{"formula": "InAl3N2As2", "sg": "Cm", "xc": "PBEsol", "volume [Å³ per atom]": 16.6}
{"formula": "rhombohedral Sn₂HfSiO₆", "sg": "R3, #146", "case": "-1% (0001) biaxial strain", "xc": "evGW0@r²SCAN", "calculated smallest direct gap [eV]": 4.840}
{"formula": "tetragonal LiAgB₂O₄", "sg": "I4̄, #82", "xc": "r2SCAN", "volume [Å³ per atom]": 8.5}
{"formula": "tetragonal BaMg₂Cu₂", "sg": "I4/mmm, #139", "case": "+1.5% axial strain along [001] at fixed cross-section", "xc": "PBEsol", "lowest optical phonon at the zone centre (negative if imaginary) [cm⁻¹]": 94.16}
{"formula": "ZrGa2Ge", "sg": "I4/mmm", "xc": "PBEsol", "elastic constant C13 [GPa]": 59.61, "elastic constant C33 [GPa]": 161.5, "elastic constant C44 [GPa]": 35.37, "Drude plasma energy (mean over directions) [eV]": 5.513, "Drude plasma energy (in the basal plane) [eV]": 5.439, "Drude plasma energy (along c) [eV]": 5.658}
{"formula": "tetragonal Ag₂BiGaTe₄", "sg": "I4̄, #82", "xc": "r²SCAN+D3(BJ)", "mean electronic relative permittivity": 10.62, "long-wavelength refractive index (mean over directions)": 3.259}
{"formula": "LuHfN", "sg": "P-6m2", "xc": "PBEsol", "lowest optical phonon at the zone centre (negative if imaginary) [cm⁻¹]": 49.72}
{"formula": "orthorhombic CaO₂", "sg": "Immm, #71", "case": "pressure: 5 GPa", "xc": "r2SCAN", "remark": "without LO-TO splitting", "top optical phonon [cm⁻¹]": 924}
{"formula": "rhombohedral LaAuCuGa", "sg": "R3m, #160", "case": "lattice parameters set to LaNiCuGa values", "xc": "HSE06", "density of states within about 0.2 eV of the Fermi level [states/eV per atom]": 0.527, "mean Fermi velocity [10⁵ m/s]": 4.902}
{"formula": "rhombohedral CaB₂SiO₆", "sg": "R3̄, #148", "xc": "AK13", "calculated smallest direct gap [eV]": 7.303}
{"formula": "rhombohedral Cu₃SbTe₃S", "sg": "R3m, #160", "xc": "HSE06", "calculated band gap [eV]": 0.00}
{"formula": "tetragonal NaScO₂", "sg": "I4₁/amd, #141", "xc": "r2SCAN", "mean lattice thermal conductivity at 300 K [W/(m K)]": 8.435, "lattice thermal conductivity across the c axis at 300 K [W/(m K)]": 9.243, "lattice thermal conductivity along the c axis at 300 K [W/(m K)]": 6.819, "mean lattice thermal conductivity at 300 K with a single isotope of each element [W/(m K)]": 8.438}
{"formula": "monoclinic Mg₃AsClI₂", "sg": "Pm, #6", "xc": "r2SCAN", "highest zone-centre vibration of the computed cell [cm⁻¹]": 347.1}
{"formula": "hexagonal YNiGa", "sg": "P6₃/mmc, #194", "xc": "r2SCAN", "remark": "without LO-TO splitting", "top optical phonon [cm⁻¹]": 225}
{"formula": "rocksalt TiC", "sg": "Fm3̄m, #225", "case": "+2% axial strain in the [111] direction", "xc": "LDA", "volume [Å³ per atom]": 9.7, "measured": "unstrained TiC (Fm-3m): volume 10.13 Å³/atom (diffraction)"}
{"formula": "orthorhombic Ba₃Mn₂O₅", "sg": "Immm, #71", "xc": "PBEsol", "remark": "not the ground state", "net moment [μB per atom]": 0.66}